DD-r2SCANH with spin-orbit coupling predicts that BaZnAsF [P4/nmm] has a calculated band gap of 1.2 eV.
HSE gives Li$_{2}$O$_{2}$Zn [No. 33] a calculated band gap of 3.9 eV.
GGA-PBE gives BeFeNiSi [No. 129] a calculated band gap of 0.0 eV.
DD-r2SCANH with spin-orbit coupling gives Ba$_{3}$Cu$_{2}$F$_{4}$S$_{2}$ [No. 65] a calculated band gap of 3.2 eV.
HSE gives BeNH [P4/nmm] a calculated band gap of 5.2 eV.
r²SCAN predicts that BaLa$_{2}$O$_{5}$Zn [No. 140] has a calculated band gap of 3.6 eV. Experiment gives BaLa2O5Zn (I4/mcm) an optical gap of 4.7 eV (roughly, from a Tauc plot for an indirect gap, at an unstated temperature, by diffuse reflectance, on a powder).
r²SCAN gives Br$_{2}$Sr [No. 12] a calculated band gap of 4.9 eV.
PBE0 predicts that HfO$_{12}$Si$_{3}$Zr$_{2}$ [No. 70] has a calculated band gap of 7.3 eV.
r2SCAN+rVV10 predicts that Sr2MgP2 [Cmc21] has a calculated band gap of 1.6 eV.
HSE gives wurtzite ZnS [P63mc] a calculated band gap of 3.5 eV. As measured, ZnS (P63mc) has a band gap of 3.91 eV (2H, 2 K, gap at Gamma).
HSE gives Lu$_{2}$O$_{6}$S [No. 15] a calculated band gap of 7.3 eV.
r2SCANh gives Sr2LuTaO6 [I4/m] a calculated band gap of 5.2 eV.
DD-r2SCANH with spin-orbit coupling gives B$_{2}$BaF$_{2}$O$_{3}$ [No. 4] a calculated band gap of 11.1 eV.
HSE predicts that CCdO$_{3}$ [No. 62] has a calculated band gap of 4.2 eV.
r²SCAN predicts that As$_{2}$SbSn [No. 160] has a calculated band gap of 0.0 eV.
r2SCAN+U predicts that Mn3O4F [C2/c] has a calculated band gap of 1.4 eV.